DFT results

DFT-r2SCAN gives orthorhombic Ca2ThTe2S2 (Cmmm) a density of 4.776 g/cm³, a mean distance to the nearest neighbour of 2.937 Å, a lattice constant a of 8.215 Å, a lattice constant b of 12.60 Å, a lattice constant c of 4.244 Å and a mean distance from Te to its 4 nearest neighbours of 3.133 Å.

PET-OMAD-S (machine-learned potential) gives half-Heusler HfPtGe a shear modulus (Hill average) of 58.57 GPa, a Young's modulus (Hill average) of 156.3 GPa, an elastic constant C11 of 212.7 GPa, an elastic constant C12 of 129.1 GPa, an elastic constant C44 of 73.45 GPa and a Poisson's ratio (Hill average) of 0.334.

In experiments on Cu3N (Pm-3m), the smallest direct gap is 1.79 eV (direct Tauc gap, N-rich film sputtered in pure N2 at 3.5 Pa, surface oxidised, transmission). DFT-HSE06 gives Cu3N (Pm-3m) (+2.4% biaxial strain in the (110) plane) a computed smallest direct gap of 1.567 eV, an energy relative to the unstrained cell of 7.870 meV/atom and a mean in-plane stress, positive in tension of 3.698 GPa.

DFT-PBEsol gives tetragonal AgAl3Bi2Te2 (P-4m2) an elastic constant C44 of 24.72 GPa, a Poisson's ratio (Hill average) of 0.317, a longitudinal speed of sound in a polycrystal of 3.524 km/s, a transverse speed of sound in a polycrystal of 1.825 km/s and an elastic Debye temperature of 193.7 K.

DFT-r2SCAN gives orthorhombic Cs2Li4AsSb (Pmm2) a volume of 30 Å³/atom.

Measurements on NiGe (Pnma) find a resistivity of 15 μΩ cm (film). DFT-r2SCAN predicts that orthorhombic NiGe (Pnma) has a resistivity at 300 K of 11 μΩ cm.

DFT (LDA) predicts that orthorhombic GeAsSe (Pnna) (+2.25% [010] uniaxial strain) has a computed smallest direct gap of 1.458 eV.

DFT (LDA) predicts that monoclinic SrCaMgSe3 (C2/c) has a hole mass (harmonic mean over directions) of 0.392 m_e.

Experiment gives SiS2 (bulk chain structure of edge-sharing tetrahedra, Ibam) at ambient pressure a highest zone-centre phonon of 630 cm⁻¹ (Raman). DFT (LDA) gives HP1-SiS2 (P2_1/c) (4 GPa) (remark: without LO-TO splitting) a highest zone-center phonon of 602 cm-1.

PET-OMat-S (machine-learned potential) gives tetragonal perovskite SrHfO3 (-1.5% isotropic strain within the (110) plane) an energy relative to the unstrained cell of 7.504 meV/atom and a mean in-plane stress, positive in tension of -5.920 GPa.

DFT-PBEsol gives rhombohedral ScAlN2 (R3m) (+3% [0001] uniaxial strain) a volume of 13 Å³/atom.

HSE06+D3 predicts that monoclinic Li2TeIBr5 (Cm) (-2% [100] uniaxial strain) has a computed band gap of 2.8 eV.

DFT-HSE06 predicts that ZrTe (P-6m2) (-0.75% uniaxial strain along [11-20]) has a computed band gap of 0.0 eV.

PET-OMAD-S (machine-learned potential) gives tetragonal Cd4HgS5 (I-4) (remark: without LO-TO splitting) a highest zone-center phonon of 286 cm-1.

DFT-r2SCAN predicts that Rb2Cd2SSe2 (C2/m) has a static dielectric constant of 12.

MACE-MPA-0 (machine-learned potential) predicts that Ca3SrNb2O9 (P-3m1) has a formation energy of -2.9 eV/atom.